Simulation summary

- HfPd in P4/nmm: rSCAN cell volume per atom 18.0 Å³ per atom
- Ba2Au2In in Immm: PET-MAD-S 1.6 (machine-learned potential) cell volume per atom 30.9 Å³ per atom
- FeB-type TiSi in Pnma: MACE-MPA-0 (machine-learned potential) cell volume per atom 14.7 Å³ per atom
- Sc4As2BiSb in R-3m, 2 + 2 superlattice: DFT (PBEsol) cell volume per atom 22.5 Å³ per atom
- Mo2IrPt5 in Amm2: DFT (PBEsol) cell volume per atom 14.9 Å³ per atom
- In2Ga2AsPSb2 in P2, 1 + 1 superlattice: DFT (PBEsol) cell volume per atom 27.6 Å³ per atom
- LiAuS in Cmcm: r2SCAN meta-GGA cell volume per atom 22.3 Å³ per atom [expt.: LiAuS (Fddd): volume = 18.69 Å³/atom (153 K, diffraction)]
- Pb2CdSnSe4 in P2/m: MACE-MPA-0 (machine-learned potential) cell volume per atom 27.8 Å³ per atom
- LiBaCaCuO4 in Pmmm, periodic 1/1 multilayer: r2SCAN meta-GGA cell volume per atom 13.3 Å³ per atom
- Al2S2Te in I41md: AM05 cell volume per atom 25.2 Å³ per atom
- Ba2Sr2Hg3Ga in Pm, periodic 2/2 multilayer: PET-OMat-S (machine-learned potential) cell volume per atom 35.7 Å³ per atom
- ZrIr2Sn in Cmcm: PET-OMAD-S (machine-learned potential) cell volume per atom 17.6 Å³ per atom
- Mn3Fe3Ge2 in Pmmm, periodic 1/1 multilayer: PET-OMat-S (machine-learned potential) cell volume per atom 11.6 Å³ per atom
- Bi2TaNbO8 in P-1, periodic 2/2 multilayer: r2SCAN meta-GGA cell volume per atom 13.3 Å³ per atom
- MgHf2 in R-3m: r2SCAN meta-GGA cell volume per atom 22.5 Å³ per atom
- Mn2Cu5Ni5 in Pmm2, periodic 1/1 multilayer: r2SCAN meta-GGA (remark: not the ground state) cell volume per atom 11.5 Å³ per atom
- CaLaGa4 in F-43m: HSE06 hybrid DFT cell volume per atom 21.4 Å³ per atom
- ZrSnS4 in I-4: DFT (PBEsol) cell volume per atom 27.9 Å³ per atom
- Lu2NbVCo8 in P-4m2, periodic 1/1 multilayer: DFT (PBEsol) cell volume per atom 12.7 Å³ per atom
- α2-trititanium aluminide: r2SCAN meta-GGA cell volume per atom 16.6 Å³ per atom [expt.: volume = 16.72 Å³/atom (300 K, diffraction)]
- FeN2 in Pnnm: DFT-LDA cell volume per atom 7.2 Å³ per atom
- NbVFe in Pmmn, periodic 2/2 multilayer: DFT-LDA cell volume per atom 13.1 Å³ per atom
- AuIn in Pnma: DFT (PBEsol) cell volume per atom 20.7 Å³ per atom
- Cd2TeSSe4 in C2/m, periodic 2/2 multilayer: DFT (PBEsol) cell volume per atom 23.9 Å³ per atom
- Pd2AgHg in P4/mmm: r2SCAN meta-GGA cell volume per atom 16.8 Å³ per atom
- Ti4GeC2P in P-6m2: r2SCAN meta-GGA cell volume per atom 13.0 Å³ per atom
- HfZrB4 in P6/mmm, periodic 1/1 multilayer: r2SCAN meta-GGA cell volume per atom 10.1 Å³ per atom
- LaNiCuSi2 in P4/nmm: r2SCAN meta-GGA cell volume per atom 16.5 Å³ per atom
- Ta2Mo3W3 in Pmmn, periodic 2/2 multilayer: PET-OMAD-S (machine-learned potential) cell volume per atom 16.0 Å³ per atom
- Cs3RbSn4Bi4 in Cm: DFT (PBEsol) cell volume per atom 41.7 Å³ per atom
- BaSrO8 in P2/m, periodic 2/2 multilayer: DFT (PBEsol) (remark: doubtful: the cells may differ in a second way, such as a distortion that only some of them made, so their differences needn't come from the stated change) cell volume per atom 16.6 Å³ per atom
- Sc2SeSF2 in P21/m, periodic 2/2 multilayer: PET-MAD-S 1.6 (machine-learned potential) cell volume per atom 14.5 Å³ per atom